Calculated properties

At the r2SCAN+U level, CoF6Ti [R-3, #148] (at 600 K) shows a phonon thermal conductivity along the a axis of 2.1 W/(m K), a κ_L,b of 2.1 W/(m K) and a lattice thermal conductivity along [001] of 2.7 W/(m K).
According to r²SCAN, Pb3SiZr5 [P63/mcm, #193] has a frequency-pressure slope of the highest phonon mode of 3.3 cm-1/GPa, a −∂ln ν/∂ln V for the topmost phonon mode of 1.00, a lowest Grüneisen parameter among modes from 50 cm-1 upward of 0.5 and a bulk modulus of elasticity of 108 GPa.
At the r²SCAN level, antiperovskite InNNd3 [Pm-3m, #221] shows a dimensionless electron–phonon coupling (EPC) strength λ of 0.27, a Σλ_ν/λ for the three lowest phonon branches (ν = 1–3) of 20 %, a superconducting critical temperature T_c in the absence of 4f moments of 0.00 K, a superconducting transition temperature from an anisotropic calculation without 4f moments of 0.00 K, a renormalized Sommerfeld coefficient γ_0(1 + λ_ep) of 5.4 mJ/(K² mol of formula units) and a DOS at E_F summed over both spin channels of 0.36 per eV per atom.
According to r2SCAN+rVV10, vacancy-ordered double perovskite Cl6Cs2Pt [Fm-3m, #225] (remark: without LO-TO splitting) has a highest phonon wavenumber at q = 0 (without LO–TO splitting) of 333 cm-1. Experimentally, Cl6Cs2Pt (Fm-3m) has a highest zone-centre phonon of 335 cm⁻¹ (powder, Raman).